Simulation summary

- cubic CdZn₃S₄ (P4̄3m): DFT (PBE) volume 21.5 Å³/atom
- Ti2Ni2GeSi (Pmn21): DFT (PBE) volume 13.6 Å³/atom
- Ru (Fm-3m): DFT (PBE) volume 13.8 Å³/atom; vs experiment: Ru (P63/mmc): volume 13.55 Å³/atom (diffraction)
- tetragonal Co₈FeSe₆S₂ (I4/mmm): DFT (PBE) volume 15.5 Å³/atom
- NiCuSb2 (P-3m1): DFT (PBEsol) volume 17.9 Å³/atom; vs experiment: volume 18.26 Å³/atom (diffraction)
- GeSiO4 (I41md): DFT (PBE) volume 9.0 Å³/atom
- orthorhombic Cu₂Pt (Immm): DFT (PBE) volume 13.3 Å³/atom
- orthorhombic Zn₂ThLa₃ (Fmm2): DFT (PBEsol) volume 26.5 Å³/atom
- tetragonal Nb₂PbBaO₆ (P4/mmm): MACE-MPA-0 (machine-learned potential) volume 14.2 Å³/atom
- trigonal TiInAs₂ (P3m1): DFT (PBE) volume 27.0 Å³/atom
- orthorhombic Ni₂Ru₃Si₁₀ (Immm): DFT (PBE) volume 14.4 Å³/atom
- wurtzite CdO: SevenNet-0 (machine-learned potential) volume 17.0 Å³/atom; vs experiment: CdO (Fm-3m): volume 12.94 Å³/atom (diffraction)
- PtCoO2 (R-3m): DFT (PBEsol) volume 10.1 Å³/atom
- orthorhombic NiCoGeSi (Pmn2₁): PET-OMat-S (machine-learned potential) volume 12.7 Å³/atom
- cubic spinel In₂CdO₄: DFT (PBEsol) volume 13.9 Å³/atom; vs experiment: volume 13.75 Å³/atom (diffraction)
- beta-MnB: MACE-MPA-0 (machine-learned potential) volume 8.0 Å³/atom; vs experiment: volume 8.58 Å³/atom (diffraction)
- Sn3Si (P-4m2): DFT (PBEsol) volume 31.2 Å³/atom
- pyrite-type SnO2 (Pa-3): r2SCAN+rVV10 volume 11.0 Å³/atom; vs experiment: SnO2 (P42/mnm): volume 11.97 Å³/atom (diffraction)
- trigonal Ga₅Al₃Te₂Se₃S₃ (P3m1): PBE+D3(BJ) volume 24.6 Å³/atom
- SrSbSe2F (P4/nmm): PBE+D3(BJ) volume 23.7 Å³/atom
- zinc-blende ZnSe (F-43m): DFT (PBEsol) volume 22.4 Å³/atom; vs experiment: volume 22.76 Å³/atom (diffraction)
- rhombohedral Ti₃Zn₂O₈ (R3̄m): DFT (PBEsol) volume 11.1 Å³/atom
- L12 PdNi₃ (Pm3̄m): DFT (PBE) volume 12.0 Å³/atom
- YOCl (P4/nmm): MACE-MPA-0 (machine-learned potential) volume 16.9 Å³/atom; vs experiment: volume 16.75 Å³/atom (diffraction)